DFT results

We ran r²SCAN+rVV10 on I4NaRb5 (No. 87) and found that its net magnetic moment μ is 0.00 μB/atom.

When LiHfSn (P63/mmc) is calculated with r²SCAN, the energy relative to the most stable decomposition products is 42 meV atom⁻¹.

When Cr5RbS8 (No. 12) is calculated with r²SCAN, the density is 3.76 g/cm^3, the energy relative to the most stable decomposition products is -21 meV atom⁻¹ and the atomisation energy per atom is 4.14 eV/atom.

When rhombohedral β-CCuNS is calculated with r²SCANh, the calculated E_gap is 3.20 eV. When CCuNS (R3m) is measured, the band gap is 3.6 eV (beta, hexagonal (rhombohedral), powder, UV-visible absorption).

We ran r²SCAN+rVV10 on Mg2HfSe4 (Fd-3m) and found that its net magnetic moment μ is 0.00 μB/atom.

We ran r²SCAN on Pd2P2O7 (P-31m) and found that its E_f is -1.53 eV/atom.

We ran r²SCAN on Fe4MnRh2 (No. 139) and found that its mean atomic volume is 12.9 Å^3/atom.

When AcLiO6Tc2 (No. 148) is calculated with r²SCAN, the maximum local moment m_max is 1.50 μB, the spontaneous magnetization is 0.00 T and the E(lowest non-FM order) − E(FM) is -296 meV per magnetic atom.